{"compound": "tetragonal ordered Mg0.5Hg0.5S", "space_group": "P-4m2", "system": "under uniaxial strain of -1% in the [001] direction", "method": "MS2", "hole effective mass (harmonic mean over directions) [m₀]": 0.425, "E_strain [meV per atom]": 0.208, "uniaxial stress (tension positive) [GPa]": -0.238}
{"compound": "famatinite-type Ga0.75Al0.25As", "method": "LDA", "average electron effective mass [m₀]": 0.05}
{"compound": "antifluorite Na2S", "space_group": "Fm-3m", "method": "r2SCAN", "calculated minimum direct band gap [eV]": 3.057}
{"compound": "trigonal ZnSiN2", "space_group": "P3m1", "system": "pressurized to 1.5 GPa", "method": "SCAN", "average electron effective mass [m₀]": 0.26}
{"compound": "cubic ZnO", "space_group": "F-43m", "system": "pressurized to 9 GPa", "method": "CHGNet 0.3.0 (machine-learned potential)", "mean atomic volume [Å³ per atom]": 12, "lab value": "ZnO (P63mc) at ambient pressure: volume 11.90 Å³/atom (293 K, diffraction)"}
{"compound": "Mo2AsSb", "space_group": "P-6m2", "method": "r2SCAN", "room-temperature resistivity [μΩ·cm]": 21}
{"compound": "antifluorite K2Te", "system": "(001)-plane biaxial strain: -1%", "method": "LDA", "remark": "doubtful", "hole effective mass (harmonic mean over directions) [m₀]": 5.797}
{"compound": "cubic AuNb7", "space_group": "Im-3m", "method": "PBEsol", "B0 [GPa]": 195}